{"formula": "Al1 In2 P1 Sb2", "sg": "C2/m", "case": "at p = 6 GPa", "xc": "GGA-PBE", "longest In–X distance (X = first-shell neighbor) [Å]": 3.070, "ΔV/V [%]": -12.86}
{"formula": "Ge1 O4 Si1", "sg": "P4̄2₁m", "case": "under uniaxial strain of +1% in the [001] direction", "xc": "PET-MAD-S 1.6 (machine-learned potential)", "strain energy [meV atom⁻¹]": 1.359, "σ_uniaxial (tensile > 0) [GPa]": 5.052}
{"formula": "Si5 Sn3", "sg": "Pm", "case": "cell parameters taken from Ge₃Si₅", "xc": "GGA-PBEsol", "average DOS within approximately ±0.2 eV of the Fermi level [states/eV per atom]": 0.056}
{"formula": "Al3 As1 P2", "sg": "P3m1", "case": "under uniaxial strain of -3.6% in the [0001] direction", "xc": "MACE-MPA-0+D3(BJ) (machine-learned potential)", "strain energy [meV atom⁻¹]": 11.91, "σ_uniaxial (tensile > 0) [GPa]": -4.946}
{"formula": "Hf3ZrO8", "sg": "Amm2", "case": "+0.8% biaxial strain in the (100) plane", "xc": "r²SCAN", "longest Hf–X distance (X = first-shell neighbor) [Å]": 2.060, "relative change in the (100) interplanar spacing [%]": -0.608}
{"formula": "F1 Hg2 I1", "sg": "I4mm", "xc": "SevenNet-0 (machine-learned potential)", "ΔEf [eV per atom]": -0.7}
{"formula": "Se2 Sn1", "case": "isolated sheet", "xc": "GGA-PBEsol", "in-plane ⟨Y2D⟩ [N/m]": 59.22}
{"formula": "LiLaAg2", "sg": "P4/mmm", "case": "-1.6% uniaxial strain along [110]", "xc": "PW91", "cell volume per atom [Å^3/atom]": 24}
{"formula": "In2GaSe2S", "case": "sheet, +1.5% uniaxial strain along a shortest lattice vector", "xc": "GGA-PBEsol", "lateral strain ε_lat (in-plane) [%]": -0.422}
{"formula": "Sc4VN5", "sg": "R-3m", "case": "+6.75% shear strain between [11-20] and [0001]", "xc": "GGA-PBEsol", "calculated VBM–CBM gap [eV]": 0.0}
{"formula": "Al3 Gd1 Ni1", "sg": "Pnma", "xc": "PBE+U", "cell volume per atom [Å^3/atom]": 18}
{"formula": "LaYV2O6", "sg": "P-3m1", "case": "spins alternating (0001) planes", "xc": "GGA-PBEsol", "crystal density [g/cc]": 5.456, "average distance from each atom to its closest neighbor [Å]": 2.031}
{"formula": "Sn2PtSe6", "sg": "P-3m1", "case": "-1.2% uniaxial strain along [11-20]", "xc": "DFT-LDA", "strain energy [meV atom⁻¹]": 0.953, "σ_uniaxial (tensile > 0) [GPa]": -1.133}
{"formula": "NiAs-type CrTe", "sg": "P6₃/mmc", "xc": "vdW-DF-C09", "average DOS within approximately ±0.2 eV of the Fermi level [states/eV per atom]": 0.578, "degree of spin polarisation around EF [%]": 33.82, "maximum local spin moment [μB]": 3.845, "experimental value": "ordered moment 2.45 μB (NiAs type, for Cr)"}
{"formula": "Co1 Ge1 Ni1 Si1", "sg": "P2₁", "case": "biaxially strained by -1.5% in the (100) plane", "xc": "GGA-PBE", "cell volume per atom [Å^3/atom]": 12}
{"formula": "Se2 Zr1", "sg": "P3̄m1", "case": "under uniaxial strain of -1.5% in the [112̄0] direction", "xc": "HSE", "remark": "doubtful: the step to a band edge, which was taken from another method's bands, may not hold here", "calculated VBM–CBM gap [eV]": 0.5, "experimental value": "unstrained Se2 Zr1 (1T, P-3m1): band gap 1.2 eV"}
{"formula": "Ni1 Pt1 Si4", "sg": "R3̄m", "xc": "PET-OMat-S (machine-learned potential)", "remark": "without LO-TO splitting", "highest-frequency Γ mode without LO–TO splitting [cm^-1]": 361}
{"formula": "Cd1 N2 Si1", "sg": "P6̄m2", "xc": "r²SCAN+rVV10", "ΔEf [eV per atom]": 1.0}
{"formula": "Fe2CoNi5", "sg": "Pmmm", "xc": "SevenNet-0 (machine-learned potential)", "bulk modulus B [GPa]": 168}
{"formula": "Ba2 Cl1 P1", "sg": "R3̄m", "case": "biaxially strained by +3% in the (101̄0) plane", "xc": "AM05", "cell volume per atom [Å^3/atom]": 37, "experimental value": "unstrained Ba2 Cl1 P1 (R-3m): volume 35.15 Å³/atom (diffraction)"}
{"formula": "In2 N8 Si3 Zn3", "sg": "Pm", "xc": "DFT-LDA", "remark": "doubtful: it includes the strain energy of another functional's geometry", "ΔEf [eV per atom]": -0.7}
{"formula": "C", "case": "isolated sheet", "xc": "GGA-PBE", "remark": "doubtful", "E_vac − EF [eV]": 4.3}
{"formula": "Cs1 F4 Y1", "sg": "R3̄m", "xc": "r²SCAN", "remark": "doubtful: it includes the strain energy of another functional's geometry", "ΔEf [eV per atom]": -4.0}
{"formula": "Ba2ZrTiO6", "sg": "P4/mmm", "xc": "GGA-PBEsol", "crystal density [g/cc]": 6.195, "average distance from each atom to its closest neighbor [Å]": 2.171, "lattice parameter a [Å]": 4.100, "lattice constant c [Å]": 8.129, "mean distance between the zirconium site and the 6 closest atoms [Å]": 2.076}
{"formula": "D022 NbGa₃", "case": "at p = 10 GPa", "xc": "GGA-PBE", "cell volume per atom [Å^3/atom]": 15, "experimental value": "NbGa3 (I4/mmm) at ambient pressure: volume 15.65 Å³/atom (293 K, diffraction)"}
{"formula": "Hf1 Se6 Ti1 Zr1", "case": "isolated sheet, biaxial strain ε∥ = +1.5%", "xc": "WC", "ionisation energy [eV]": 5.5}
{"formula": "NiSe", "sg": "P63mc", "xc": "PET-OMAD-S (machine-learned potential)", "cell volume per atom [Å^3/atom]": 18, "experimental value": "NiSe (P63/mmc): volume 15.55 Å³/atom (diffraction)"}
{"formula": "NbAg", "sg": "P4/mmm", "xc": "GGA-PBEsol", "average DOS within approximately ±0.2 eV of the Fermi level [states/eV per atom]": 0.898, "mean Fermi speed [10⁵ m/s]": 5.622, "energy relative to the Pmma phase [meV atom⁻¹]": -7.83}
{"formula": "Cd1 Mg1 O4 Zn2", "sg": "Pm", "case": "under uniaxial strain of +2% in the [001] direction", "xc": "DFT-LDA", "electron band mass [mₑ]": 0.16}
{"formula": "Cu1 Mg1 O2", "sg": "Amm2", "xc": "GGA-PBE", "cell volume per atom [Å^3/atom]": 11}
{"formula": "Ba1 Ga1 Ge1 H1", "sg": "P3m1", "case": "biaxially strained by +1.5% in the (112̄0) plane", "xc": "r²SCAN", "cell volume per atom [Å^3/atom]": 22}
{"formula": "Ag1 Al1 As1 Co1", "sg": "Pm", "case": "biaxially strained by -2.25% in the (001) plane", "xc": "GGA-PBE", "cell volume per atom [Å^3/atom]": 15}